| Crystal | Space group | System | Method | Volume per atom [Å³/atom] | measured |
|---|---|---|---|---|---|
| zinc mercury telluride Zn$_2$HgTe$_3$ | I2$_1$2$_1$2$_1$, #24 | - | HISS | 27.4 | - |
| WN$_2$ (tungsten dinitride) | Fd-3m, #227 | - | DFT-HSE06 | 25.4 | WN2 (R-3m): volume 13.18 Å³/atom (diffraction) |
| BeZnGe2N4 | I-4 | - | DFT-r2SCAN | 10.2 | - |
| AlN | Fm-3m | - | B1WC | 8.1 | AlN (P63mc): volume 10.43 Å³/atom (diffraction) |
| Mn-Ag-Zn-In compound MnAgZnIn | P4mm, #99 | - | DFT-HSE06 | 18.0 | - |
| Ta-Ru-Fe compound TaRuFe$_4$ | F-43m, #216 | - | MACE-MPA-0 (machine-learned potential) | 12.9 | - |
| Ca$_2$BiIO$_6$ | R3, #146 | - | DFT-r2SCAN | 15.8 | - |
| anatase TiO2 | I41/amd | +1.6% biaxial strain in the (001) plane | PET-OMat-S (machine-learned potential) | 11.8 | unstrained TiO2 (I41/amd): volume 11.35 Å³/atom (298 K, diffraction) |
| InGaAlBSb4 | Pm | - | DFT (LDA) | 26.6 | - |
| chalcopyrite copper indium diselenide | I-42d, #122 | - | N12 | 24.3 | volume 24.26 Å³/atom (diffraction) |
| V-Ni compound VNi | P2$_1$/m, #11 | +1.6% [010] uniaxial strain | r2SCAN+rVV10 | 11.6 | - |
| La-Zn-In compound La$_3$ZnIn$_2$ | P4/mmm, #123 | - | DFT-HSE06 | 29.6 | - |
| Y-Ag-Al compound YAg$_2$Al$_3$ | P6/mmm, #191 | - | BLYP | 20.0 | - |
| CdTe (cadmium telluride) | Cm, #8 | - | r2SCAN0 | 34.8 | CdTe (F-43m): volume 34.01 Å³/atom (diffraction) |
| Ga2TiO5 | Cmcm | - | DFT-r2SCAN | 11.1 | - |
| TaPt2 | Immm | - | PET-MAD-S 1.6 (machine-learned potential) | 15.8 | TaPt2 (Cmcm): volume 15.90 Å³/atom (diffraction) |
| AgInSn | Ima2 | - | r2SCAN+rVV10 | 22.5 | - |
| Co2MnNiB2 | No. 42 | - | r2SCAN+rVV10 | 8.9 | - |
| yttrium scandium indium nitride Y$_2$Sc$_3$In$_2$N$_7$ | R3m, #160 | biaxially strained by -1.5% in the (0001) plane | PET-OMat-S (machine-learned potential) | 12.6 | - |
| SnPbGe3Si3 | Pm | -1.6% biaxial strain in the (001) plane | GFN1-xTB (tight binding) | 25.8 | - |
| GaAl2BN4 | I-4 | at 2 GPa | DFT-PBEsol | 9.3 | - |
| cesium indium ruthenium hydride CsInRuH$_6$ | P312, #149 | - | MACE-MPA-0 (machine-learned potential) | 14.3 | - |
| LaRu2Ge2 | I4/mmm | - | PET-OMAD-S (machine-learned potential) | 18.3 | - |
| ordered LiSr$_{0.5}$Ca$_{0.5}$Bi | P-3m1, #164 | - | DFT-r2SCAN | 27.6 | - |